AlFeF$_6$ in No. 163; HSE06; calculated widest gap in the density of states around E$_F$ 5.566 eV; calculated E$_{LUMO}$ − E$_{HOMO}$ 5.566 eV; maximum site-projected spin moment 4.302 μB
ZnSn$_4$MgO$_6$, 2D sheet; HSE03; calculated widest gap in the density of states around E$_F$ 3.042 eV; calculated E$_{LUMO}$ − E$_{HOMO}$ 3.042 eV
NiCN$_2$ (nickel carbodiimide) in No. 63, neutral $\mathrm{V_{Ni}}$, supercell size: 32 atoms; HSE06; calculated widest gap in the density of states around E$_F$ 1.859 eV; calculated E$_{LUMO}$ − E$_{HOMO}$ 0.000 eV; maximum site-projected spin moment 1.593 μB
Al$_3$Ga$_2$N$_2$P$_3$ in No. 1; HSE06; calculated widest gap in the density of states around E$_F$ 0.760 eV; calculated E$_{LUMO}$ − E$_{HOMO}$ 0.760 eV
GaIn$_3$Se$_2$S$_2$ in No. 6, $\mathrm{Br_{Se}}$ (next to 3 In), Br doping level: 12.5%; rev-vdW-DF2; calculated widest gap in the density of states around E$_F$ 0.417 eV; calculated E$_{LUMO}$ − E$_{HOMO}$ 0.000 eV
8H-SiC in P63mc, Nb substituting for Si (site 2 of 4), 12.5% Nb; TM; calculated widest gap in the density of states around E$_F$ 0.283 eV; calculated E$_{LUMO}$ − E$_{HOMO}$ 0.000 eV [experimental value: undoped SiC (8-layer polytype, P63mc): band gap 2.8 eV (optical)]
Tl2ZrS3 in P21/m; r2SCAN+rVV10; calculated widest gap in the density of states around E$_F$ 1.022 eV; calculated E$_{LUMO}$ − E$_{HOMO}$ 1.022 eV
HfO2 in P42/nmc; LDA; calculated widest gap in the density of states around E$_F$ 4.573 eV; calculated E$_{LUMO}$ − E$_{HOMO}$ 4.573 eV [experimental value: HfO2 (amorphous): band gap 5.7 eV (electron energy loss spectroscopy)]
InCuMgTe$_3$ in No. 8, $\mathrm{Ga_{In}}$, sublattice concentration 1/6; HSE06; calculated widest gap in the density of states around E$_F$ 1.338 eV; calculated E$_{LUMO}$ − E$_{HOMO}$ 1.338 eV
Sn$_4$ZrS$_4$Se$_6$ in No. 156; HSE06+D3(BJ); calculated widest gap in the density of states around E$_F$ 1.164 eV; calculated E$_{LUMO}$ − E$_{HOMO}$ 1.164 eV
NbCrSr$_2$O$_6$ in No. 12, neutral $\mathrm{V_{O}}$ (5-fold site), supercell size: 30 atoms; r2SCANh (remark: not the ground state); calculated widest gap in the density of states around E$_F$ 0.606 eV; calculated E$_{LUMO}$ − E$_{HOMO}$ 0.606 eV; net spin magnetization integrated over the cell 9 μB; maximum site-projected spin moment 2.916 μB [experimental value: undoped NbCrSr2O6 (Fm-3m): band gap 2.36 eV (diffuse reflectance)]
Cs2SeF2Cl4 in I4/mmm, Bi substituting for Se, 1 in 4; TASK; calculated widest gap in the density of states around E$_F$ 2.586 eV; calculated E$_{LUMO}$ − E$_{HOMO}$ 0.314 eV
SrTe$_2$ in No. 140, neutral $\mathrm{V_{Te}}$, supercell size: 48 atoms; M08-SO; calculated widest gap in the density of states around E$_F$ 3.190 eV; calculated E$_{LUMO}$ − E$_{HOMO}$ 3.190 eV
InBiCu$_2$Se$_4$ in No. 121, neutral $\mathrm{V_{Se}}$, supercell size: 32 atoms; HISS; calculated widest gap in the density of states around E$_F$ 1.140 eV; calculated E$_{LUMO}$ − E$_{HOMO}$ 1.140 eV
Pb$_2$MgS$_2$Se in No. 156; PBEsol; calculated widest gap in the density of states around E$_F$ 0.354 eV; calculated E$_{LUMO}$ − E$_{HOMO}$ 0.354 eV
ZnCu$_2$SiSTe$_3$ in No. 8, $\mathrm{Cd_{Zn}}$, sublattice concentration 1/4; GW (G₀W₀@r2SCAN); calculated widest gap in the density of states around E$_F$ 0.811 eV; calculated E$_{LUMO}$ − E$_{HOMO}$ 0.811 eV
chalcopyrite silver gallium selenide, $\mathrm{Ta_{Ag}}$, sublattice concentration 1/10; HSE06; calculated widest gap in the density of states around E$_F$ 1.261 eV [experimental value: undoped AgGaSe2 (I-42d): band gap 1.79 eV (single crystal, 80 K, optical absorption edge)]
Er$_2$Ba$_3$O$_5$Cl$_2$ in No. 139; HSE06; calculated widest gap in the density of states around E$_F$ 4.815 eV; calculated E$_{LUMO}$ − E$_{HOMO}$ 4.815 eV; maximum site-projected spin moment 2.955 μB
Zn$_3$MgSSe$_3$ in No. 156, neutral $\mathrm{Li_{i}}$, supercell size: 32 atoms; r2SCAN; calculated widest gap in the density of states around E$_F$ 2.098 eV; calculated E$_{LUMO}$ − E$_{HOMO}$ 0.000 eV
NaMnO$_4$ (sodium permanganate) in No. 14; r2SCAN+rVV10 (remark: doubtful: it relaxed to a cell whose proportions differ from the given one's by over 8%); calculated widest gap in the density of states around E$_F$ 2.088 eV; calculated E$_{LUMO}$ − E$_{HOMO}$ 2.088 eV
AlGa$_3$NAs$_3$ in No. 25, $\mathrm{Ti_{Ga}}$ (site 3 of 3), sublattice concentration 1/12; HISS; calculated widest gap in the density of states around E$_F$ 1.041 eV; calculated E$_{LUMO}$ − E$_{HOMO}$ 1.041 eV; net spin magnetization integrated over the cell 1 μB; maximum site-projected spin moment 0.726 μB
Zr3GeO8 in I-42m, La substituting for Zr (8-fold site), 1 in 12; LDA; calculated widest gap in the density of states around E$_F$ 3.912 eV; calculated E$_{LUMO}$ − E$_{HOMO}$ 0.000 eV
OsBaF$_6$ in No. 166, $\mathrm{Y_{Ba}}$, sublattice concentration 1/4; AK13; calculated widest gap in the density of states around E$_F$ 1.821 eV; calculated E$_{LUMO}$ − E$_{HOMO}$ 0.000 eV
SiO$_2$ (silica) in No. 58, $\mathrm{Ga_{Si}}$, sublattice concentration 1/16; PBE0; calculated widest gap in the density of states around E$_F$ 5.004 eV; calculated E$_{LUMO}$ − E$_{HOMO}$ 2.832 eV; net spin magnetization integrated over the cell 1 μB; maximum site-projected spin moment 0.429 μB [experimental value: undoped SiO2 (phase not stated): band gap 9.1 eV (298 K)]
SnMg$_4$SiO$_8$ in No. 156, neutral $\mathrm{V_{O}}$ (site 4 of 4), supercell size: 42 atoms; GW (G₀W₀@r2SCAN); calculated widest gap in the density of states around E$_F$ 4.607 eV; calculated E$_{LUMO}$ − E$_{HOMO}$ 4.607 eV
InSbF$_6$ in No. 12, $\mathrm{Ti_{In}}$, sublattice concentration 1/4; HSE06 (remark: doubtful: it relaxed to a cell whose proportions differ from the given one's by over 8%); calculated widest gap in the density of states around E$_F$ 2.287 eV; calculated E$_{LUMO}$ − E$_{HOMO}$ 2.287 eV; net spin magnetization integrated over the cell 1 μB; maximum site-projected spin moment 0.773 μB
CuAu-ordered copper aluminum disulfide, $\mathrm{Te_{S}}$, sublattice concentration 1/32; r2SCAN+rVV10; calculated widest gap in the density of states around E$_F$ 1.825 eV; calculated E$_{LUMO}$ − E$_{HOMO}$ 1.825 eV [experimental value: undoped CuAlS2 (chalcopyrite, I-42d): band gap 3.5 eV (direct)]
Zn$_2$SSe in No. 25; HSE12s; calculated widest gap in the density of states around E$_F$ 2.943 eV; calculated E$_{LUMO}$ − E$_{HOMO}$ 2.943 eV
SnPb$_2$Se$_2$Te in No. 164, neutral $\mathrm{V_{Pb}}$, supercell size: 24 atoms; HSE06; calculated widest gap in the density of states around E$_F$ 0.513 eV; calculated E$_{LUMO}$ − E$_{HOMO}$ 0.513 eV
Hg$_3$Tl$_2$Se$_4$ in No. 15; r2SCAN; calculated widest gap in the density of states around E$_F$ 1.488 eV; calculated E$_{LUMO}$ − E$_{HOMO}$ 1.488 eV [experimental value: optical gap 1.57 eV (at an unstated temperature)]
InAuTe$_2$ in No. 4, $\mathrm{Se_{Te}}$ (4-fold site), sublattice concentration 1/16; HISS; calculated widest gap in the density of states around E$_F$ 0.930 eV; calculated E$_{LUMO}$ − E$_{HOMO}$ 0.930 eV
AgUBa$_3$S$_6$ in No. 167; HSE06 (remark: doubtful: the step to a band edge, which was taken from another method's bands, may not hold here); calculated widest gap in the density of states around E$_F$ 2.974 eV; calculated E$_{LUMO}$ − E$_{HOMO}$ 2.974 eV